Within HSE06 hybrid DFT, CaYAlSiO$_{6}$ (space group Pc) is found to have a computed least direct gap of 7.12 eV and a computed band gap with spin-orbit coupling of 7.06 eV.

RbB$_{4}$CN$_{3}$ (space group C2/c) was studied in HSE06 hybrid DFT, where its computed least direct gap equals 2.20 eV and its computed band gap with spin-orbit coupling equals 2.20 eV.

Within HSE06 hybrid DFT, Zn$_{3}$BeAlAsS$_{4}$ (space group C2) is found to have a computed least direct gap of 2.84 eV.

scheelite thulium vanadate was studied in HSE06 hybrid DFT (remark: 4f levels left out), where its computed least direct gap equals 4.22 eV. Measurements on TmVO4 (I41/amd) find a band gap of 3.7 eV (optical measurement).

Sr$_{4}$Cd$_{2}$As$_{2}$Se$_{3}$ (space group P$\bar{3}$m1) was studied in HSE06 hybrid DFT, where its computed least direct gap equals 1.63 eV.

the rubidium vanadium selenide Rb$_{2}$VSe$_{3}$ (space group C2/m) was studied in HSE06 hybrid DFT, where its computed least direct gap equals 2.27 eV and its computed band gap with spin-orbit coupling equals 2.24 eV.

AlSi12C12NH (space group P-3m1) was studied in r2SCAN meta-GGA, where its computed least direct gap equals 1.79 eV.

indium gallium aluminum phosphide (InGaAl2P4) (space group Pmn2_1) was studied in HSE06 hybrid DFT, where its computed least direct gap equals 2.45 eV and its computed band gap with spin-orbit coupling equals 2.18 eV.

Within r2SCAN meta-GGA, Dy$_{2}$MgSiO$_{6}$ (space group P2$_{1}$/c) (remark: 4f levels left out) is found to have a computed least direct gap of 6.50 eV.

Within r2SCAN+U, the calcium vanadium oxide Ca$_{3}$V$_{17}$O$_{20}$ (space group C2/m) is found to have a computed least direct gap of 1.95 eV.

MgMo6O12 (space group R-3) was studied in HSE06 hybrid DFT, where its computed least direct gap equals 1.63 eV.

Be2AlCN (space group P63cm) was studied in HSE06 hybrid DFT, where its computed least direct gap equals 4.17 eV.

Within HSE06 hybrid DFT, thallium chloride (space group Cmcm) is found to have a computed least direct gap of 3.06 eV and a computed band gap with spin-orbit coupling of 2.79 eV. As measured, TlCl (CsCl structure, Pm-3m) has a smallest direct gap of 3.41 eV (4.2 K, X6+ to X6-). As measured, TlCl (Pm-3m) has a band gap of 3.2 eV (single crystal, luminescence excitation spectra).

Within HSE06 hybrid DFT, Cu$_{2}$SiSe$_{2}$S (space group Cmc2$_{1}$) is found to have a computed least direct gap of 2.14 eV.

Within HSE06 hybrid DFT, PdSeS (space group P2$_{1}$/c) is found to have a computed least direct gap of 1.57 eV. Measurements on PdSeS (alloy, Pbca) find a band gap of 0.65 eV.

Within HSE06 hybrid DFT, BaAcAgTe3 (space group Pnma) is found to have a computed least direct gap of 1.80 eV.